Calculated properties

Within SevenNet-0 (machine-learned potential), NiPdSi2 [P2_1/m, #11] is found to have a K_0 of 156 GPa. Ni2Cu3Al3 [P-6m2, #187] was studied in DFT-PBEsol (remark: doubtful: it includes the strain energy of another functional's geometry), where its ΔE_f equals -0.26 eV/atom. A sheet of WMo3O12 (+0.5% uniaxial strain in its plane, at right angles to a shortest lattice vector) was studied in DFT-r2SCAN, where its in-plane transverse strain equals -0.049 %. TaWS2Te2 [P-6m2] was studied in r2SCAN+D3(BJ), where its electronic DOS in a window of about ±0.2 eV centered on the Fermi energy equals 0.564 states/eV per atom. Within SevenNet-0+D3(BJ) (machine-learned potential), MgZnAl4O8 [F-43m] is found to have an isotropic shear modulus μ (Hill approximation) of 90.17 GPa, a Hill Young's modulus E_H of 233.4 GPa, an elastic modulus C11 of 263.4 GPa, an elastic modulus C12 of 151.5 GPa, an elastic modulus C44 of 124.2 GPa and a Hill-averaged Poisson ratio of 0.294. Within PW91, CrSb [P6_3/mmc, #194] (wurtzite starting geometry) is found to have an electronic DOS in a window of about ±0.4 eV centered on the Fermi energy of 0.511 states/eV per atom, a spin polarisation of the electronic states near the Fermi level of 74.40 % and a maximum site-projected spin moment of 2.958 Bohr magnetons. As measured, CrSb (hexagonal, P63/mmc) has an ordered moment of 2.7 μB (for Cr, neutron diffraction). SrZrPd4Ga4 [P4mm, #99] ((001)-plane biaxial strain: -1.5%) was studied in PET-OMat-S (machine-learned potential), where its average volume per atom equals 18.9 Å^3/atom. Within DFT-PBEsol, a sheet of HgSbSeS2 (isotropic in-plane strain of +0.8%) is found to have an IP of 5.88 eV. ordered Ba0.5Ca0.5HfO3 [I-42m, #121] (under 1.5 GPa pressure) was studied in r2SCAN+D3(BJ)-ATM, where its average volume per atom equals 13.5 Å^3/atom. α-cristobalite SiO2 [P41212] (+2% biaxial strain in the (100) plane) was studied in HSE06@PBE, where its calculated E_g^dir equals 7.340 eV. In experiments on unstrained SiO2 (P42/mnm), the optical gap is 8.75 eV (single crystal, 290 K, optical absorption threshold). Within DFT-r2SCAN, ordered HfGe0.5Si0.5O4 [C2/m, #12] is found to have a mass density of 7.735 g cm⁻³, a mean NN distance of 1.865 Å, a unit-cell edge length a of 9.146 Å, a b of 5.995 Å, a lattice parameter c of 4.588 Å and a cell angle beta (conventional cell) of 91.31 degrees. Within DFT-PBE, Hf2TiSiO8 [Cmm2, #35] ((100)-plane biaxial strain: -1%) is found to have a maximum first-shell bond length around silicon of 1.879 Å and a perpendicular strain ε_⊥ along the (100) normal of 0.330 %. zinc-blende SnC was studied in DFT (LDA), where its calculated E_gap equals 1.14 eV. Within DFT-PBEsol, GaIn [R-3m] is found to have a ΔE_f of 0.04 eV/atom. Within DFT-PBE, La5Sn3 [P63/mcm] is found to have a mass density of 6.325 g cm⁻³, a mean NN distance of 3.308 Å, a unit-cell edge length a of 9.532 Å, a lattice parameter c of 7.011 Å and a ⟨d_NN⟩ (Sn site, 11-fold coordination) of 3.578 Å. Within MACE-MPA-0 (machine-learned potential), MnFeB2 [P2_1/m, #11] (remark: without LO-TO splitting) is found to have a highest Γ-point phonon frequency of 722 cm⁻¹.